DFT results

| Crystal | Symmetry | System | measured | Functional | Volume [A^3/atom] |
|---|---|---|---|---|---|
| CsRbNiF5 | Imm2 | - | - | r2SCAN meta-GGA | 20.1 |
| CaO2 | I4/mmm | - | - | DFT-LDA | 11.4 |
| Ag2HgGeTe2S2 | C2 | - | - | PET-OMAD-S+D3(BJ) (machine-learned potential) | 25.4 |
| Ru2Ir4CoCu | C222 | - | - | GGA-PBEsol | 13.1 |
| Al4PAsSb2 | I-42m | - | - | GGA-PBEsol | 25.2 |
| NiAs-type BaO | - | pressurized to 8 GPa | - | GGA-PBEsol | 18.5 |
| AgI3 | R-3m | pressurized to 3 GPa | - | PET-OMAD-S+D3(BJ) (machine-learned potential) | 31.6 |
| In2Al3P4Sb | Cm | - | - | GGA-PBEsol | 23.8 |
| Mg3Cd3Se2Te4 | P3m1 | - | - | r2SCAN meta-GGA | 31.9 |
| Hf3ZrSb2As2 | P-3m1 | -1.5% biaxial strain in the (10-10) plane | - | GGA-PBEsol | 21.0 |
| Mg2ZrCrN4 | P2/m | - | - | PET-OMat-S (machine-learned potential) | 10.4 |
| MoW6 | C2/m | pressurized to 12 GPa | - | GGA-PBEsol | 15.1 |
| C9H8INO2S | P-1 | at 3 GPa | C9H8INO2S (P-1) at ambient pressure: volume = 12.69 Å³/atom (298 K, diffraction) | HSE06+D3(BJ) | 10.2 |
| Ti3Sn | Cmcm | - | - | PET-OMAD-S (machine-learned potential) | 17.3 |
| HfCuF6 | R-3 | - | - | GGA-PBEsol | 14.8 |
| ZrTaRu2 | P4/mmm | - | - | PET-OMat-S (machine-learned potential) | 16.8 |